Calculated properties

C2H8BrN (space group C2/m, monoclinic) by r2SCAN+D3(BJ) → formation energy -0.4 eV per atom
GdCoPbSi2 (space group Aem2) by DFT (r2SCAN) → density of states within about 0.2 eV of the Fermi level 0.393 states/eV per atom, spin polarisation near the Fermi level -0.13 %, largest spin moment on one atom 6.795 μB
C20H10N4S2 (space group P-1, triclinic) by rVV10 → volume 11 Å³ per atom
Sr2UMgO6 (space group Fm-3m) by DFT (PBEsol) → density 6.439 g/cm³, mean distance to the nearest neighbour 2.213 Å, lattice constant a 8.195 Å, mean distance from the Mg site to its 6 nearest neighbours 2.039 Å
SbAs3Te6 (space group P21/m, monoclinic), +2.4% biaxial strain in the (001) plane by TM → hole mass (harmonic mean over directions) 0.415 m_e
cobalt silicide (Co4Si) (space group I4/m, tetragonal), spins up-up-down by LDA (VWN) → computed band gap 0.0 eV
intermetallic LaAu4Cd3 (space group P4/mmm, tetragonal) by PET-OMat-S (machine-learned potential) → formation energy -0.3 eV per atom
C7H7ClO4 (space group P-1, triclinic), at 2 GPa by OFR2 (remark: doubtful) → mean electron effective mass 6.16 electron masses
gallium bismuth vanadium oxide (GaBiV2O8) (space group P-1, triclinic) by M05-2X → computed band gap 6.2 eV
LaBi (space group P4/mmm), on the lattice of LaSb by DFT (PBEsol) → elastic constant C33 127.3 GPa, elastic constant C44 9.61 GPa, Poisson's ratio (Hill average) 0.350
intermetallic In2Pt (space group I4/mcm, tetragonal) by SevenNet-0 (machine-learned potential) → volume 21 Å³ per atom [observed: In2Pt (Fm-3m): volume = 21.48 Å³/atom (diffraction)]
Ag3Cd (space group Pm-3m) by DFT (PBEsol) → elastic constant C44 49.34 GPa, Poisson's ratio (Hill average) 0.366, longitudinal speed of sound in a polycrystal 3.786 km/s, transverse speed of sound in a polycrystal 1.739 km/s, elastic Debye temperature 225.3 K
intermetallic Ni2CuPb (space group Fm-3m, cubic) by DFT (LDA) → volume 13 Å³ per atom
intermetallic Sc5Rh4Cu (space group P4/mmm, tetragonal), on the lattice of Sc5Co4Cu by DFT (PBEsol) → density of states within about 0.2 eV of the Fermi level 0.419 states/eV per atom
Ti3NbN (space group Pm-3m) by PET-OMat-S (machine-learned potential) (remark: without LO-TO splitting) → highest zone-center phonon frequency 570 cm⁻¹
barium aluminum zirconium oxide (BaAl2ZrO6) (space group P4/mmm, tetragonal), at 20 GPa by rigid-ion Morse (force field) → volume 10 Å³ per atom
strontium indium oxide (Sr6In2O) (space group Fm-3m, cubic), +1% uniaxial strain along [111] by DFT (PBEsol) → density of states within about 0.2 eV of the Fermi level 1.209 states/eV per atom, energy relative to the unstrained cell 0.521 meV/atom, uniaxial stress, positive in tension 0.524 GPa
ScNaSnS4 (space group Imma) by DFT (r2SCAN) → mean electron effective mass 0.26 electron masses
C7H8Se (space group P21, monoclinic) by rVV10 → hole mass (harmonic mean over directions) 2.961 m_e
C3H6O (space group P21/c, monoclinic) by r2SCAN+D3(BJ) → volume 8 Å³ per atom [observed: volume = 8.25 Å³/atom (295 K, diffraction)]
intermetallic Ca2Ag (space group I4/mmm, tetragonal) by DFT (PBEsol) → density of states within about 0.2 eV of the Fermi level 0.890 states/eV per atom, mean Fermi velocity 4.303 10⁵ m/s, energy relative to the I4/mcm structure 19.98 meV/atom
alpha-NbO2 (space group I41/a), at 3 GPa by DFT (PBEsol) → lowest optical phonon at the zone centre (negative if imaginary) 65.45 cm⁻¹
Ga4PAsSb2 (space group Amm2), at 1 GPa by DFT (PBEsol) → volume 24 Å³ per atom
lanthanum silver selenide (LaAg5Se4) (space group C2/m, monoclinic), -1.6% biaxial strain in the (100) plane by DFT (r2SCAN) → longest distance from La to its first shell of neighbours 3.069 Å, strain normal to the (100) plane 1.726 %